First-principles data

Q: What does evGW0@r2SCAN give for K2PbBr4 [No. 12]?
A: The computed Eg (direct) is 4.939 eV.

Task: estimate the r2SCAN result for TiCr2 [No. 227] (+1.5% equibiaxial strain in (001)).
Answer: average volume per atom 13.4 Å³/atom
In the lab, unstrained TiCr2 (P63/mmc) shows a volume of 14.05 Å³/atom (diffraction).

Q: What does PBEsol give for KAuTe [No. 216]?
A: The density is 7.113 g/cc, the mean nearest-neighbour (NN) spacing is 3.021 Å, the a is 6.977 Å and the ⟨d⟩ from the K site to its 4 NNs is 3.021 Å.

Q: What does LDA give for ZnScZr2 [P4mm]?
A: The formation enthalpy is -0.18 eV per atom.

Task: estimate the HSE06 result for Hf2Zr3TiN6 [No. 189].
Answer: computed band gap 0.00 eV

Task: estimate the BLYP result for Li5InF8 [I-4m2].
Answer: computed Eg (direct) 5.585 eV

Task: estimate the r2SCAN+rVV10 result for hexagonal FeGe [P6/mmm] (-3.6% uniaxial strain along [1-100]).
Answer: average volume per atom 14.3 Å³/atom
Measurements on unstrained FeGe (P213) find a volume of 12.89 Å³/atom (diffraction).

Q: What does r2SCAN give for calcium hexafluorozirconate (CaZrF6) [No. 148] (using the CaTiF6 cell parameters)?
A: The total (electronic + ionic) dielectric constant is 5.8.